According to DFT (PBE), LuYLa₂O₆ (P3m1, trigonal) (ε_biax = -3% in the (0001) plane, all other strains zero) (remark: doubtful) has an orientationally averaged effective hole mass (harmonic average) of 1.633 m_0.

According to DFT (PBE), Cu5AuSn2 (Amm2) has a density of states N(E) averaged over approximately E_F ± 0.2 eV of 0.270 states/eV per atom.

According to DFT (PBE), ScYSi₂O₇ (C2, monoclinic) (ε_biax = -0.5% in the (001) plane) has a lattice constant a of 6.716 Å, a length of lattice vector b of 8.732 Å, a lattice constant c of 4.757 Å, a ρ_calc of 3.672 g cm⁻³, a mean nearest-neighbour distance of 1.739 Å and a min. Sc–1NN distance of 2.118 Å.

In experiments on LaCu2In (Fm-3m), the volume is 20.04 Å³/atom (diffraction). According to DFT (PBEsol), LaCu2In (Fm-3m) has a volume of 19.4 Å³/atom.

At the DFT (PBE) level, AgAu4In (P-6m2) shows a density of states N(E) averaged over approximately E_F ± 0.2 eV of 0.282 states/eV per atom.

According to r2SCAN meta-GGA, HfTiO4 (Pmn21) (at 20 GPa) (remark: doubtful) has an electron effective mass m* of 1.44 m_0.

At the PET-OMat-S (machine-learned potential) level, Zr₂O₃S (Pmm2, orthorhombic) (ε_biax = -1% in the (001) plane) shows a strain energy of 2.097 meV/atom and a ⟨σ_∥⟩ (tension positive) of -1.971 GPa.

According to PET-OMat-S (machine-learned potential), MoW₂O₉ (Cmmm, orthorhombic) (+2% uniaxial deformation along [100]) has a strain energy of 6.409 meV/atom and a uniaxial stress σ (positive in tension) of 6.527 GPa.

According to SevenNet-0 (machine-learned potential), ordered Ta₀.₅Nb₀.₅Co₂ (P6̄m2, hexagonal) has a Hill shear modulus of 50.99 GPa, a VRH Young's modulus of 141.9 GPa, an elastic stiffness c11 of 302.3 GPa, an elastic stiffness c12 of 185.8 GPa, an elastic stiffness c13 of 169.8 GPa and an elastic stiffness c33 of 302.0 GPa.

At the PET-OMAD-S (machine-learned potential) level, orthorhombic Ba₂SiO₄ (Pnma, orthorhombic) (ε_biax = -0.75% in the (010) plane) shows a strain energy of 0.810 meV/atom and a ⟨σ_∥⟩ (tension positive) of -1.124 GPa.

As measured, MoN (P63mc) has a volume of 10.01 Å³/atom (diffraction). At the DFT (PBEsol) level, delta3-MoN shows a volume of 9.8 Å³/atom.

At the GFN1-xTB (tight binding) level, SnSi7C5Ge3 (Pm) (+0.75% biaxial strain in the (010) plane) shows a density of states N(E) averaged over approximately E_F ± 0.4 eV of 0.231 states/eV per atom.

According to DFT (PBE), PdCoRu₂Si₈ (R3m, rhombohedral) has a volume of 14.8 Å³/atom.

According to WC, MoWO6 (P4mm) (+2.25% biaxial strain in the (001) plane) (remark: doubtful: the gap is so narrow that the bands may be crossed or inverted) has a calculated energy band gap of 0.14 eV.

According to r²SCAN+D3(BJ), SnF₄ (I4/mmm, tetragonal) (ε_biax = +1.6% in the (001) plane) has a calculated smallest direct gap of 4.201 eV.

According to r2SCAN meta-GGA, ordered Hf₀.₇₅Zr₀.₂₅O₂ (Pmm2, orthorhombic) has a ρ_calc of 9.370 g cm⁻³ and a mean nearest-neighbour distance of 2.061 Å.

Experimentally, unstrained CrB2 (hexagonal C32 (AlB2-type), P6/mmm) has an ordered moment of 0.5 μB (single crystal, for Cr, neutron scattering). According to BLYP, CrB₂ (P6/mmm, hexagonal) (lattice parameters set to MoB₂ values) has a density of states N(E) averaged over approximately E_F ± 0.2 eV of 0.652 states/eV per atom, an average band velocity magnitude at E_F of 2.307 10⁵ m/s, an electron spin polarization in an energy window around E_F of 69.18 % and a highest spin magnetic moment among all atomic sites of 2.106 μB.

According to PET-OMat-S (machine-learned potential), Fe₄TeSO₁₂ (Cmmm, orthorhombic) has a bulk modulus of 170 GPa.

At the DFT (PBEsol) level, AlB₃N₂As₂ (R3m, rhombohedral) shows a ρ_calc of 4.497 g cm⁻³, a mean nearest-neighbour distance of 1.841 Å, a lattice constant a of 3.148 Å, a lattice constant c of 30.62 Å and an Al-site bond length averaged over the 4 nearest neighbours of 1.908 Å.

According to WC, TaTiC₂ (P4/mmm, tetragonal) (uniaxially strained by +2% along [100], zero transverse strain) has a density of states N(E) averaged over approximately E_F ± 0.2 eV of 0.303 states/eV per atom and an average band velocity magnitude at E_F of 6.772 10⁵ m/s.

At the PET-MAD-S 1.6+D3(BJ) (machine-learned potential) level, PtSnS₄ (C2/m, monoclinic) (ε_biax = +1.5% in the (001) plane) shows a volume of 21.4 Å³/atom.

According to DFT (PBEsol), Al₃P₂As (P3m1, trigonal) (+1% uniaxial deformation along [0001]) has a volume of 21.4 Å³/atom.

According to PET-OMat-S (machine-learned potential), ordered MnSe₀.₅Te₀.₅ (P6̄m2, hexagonal) (ε_biax = +0.8% in the (0001) plane) has a volume of 21.4 Å³/atom.

At the r2SCAN meta-GGA level, Pt₃PdSiGe₃ (Pm, monoclinic) (ε_biax = -1.5% in the (001) plane, all other strains zero) shows a mean nearest-neighbour distance of 2.453 Å, a min. Ge–1NN distance of 2.465 Å and a longest Ge bond length in the first coordination shell of 2.946 Å.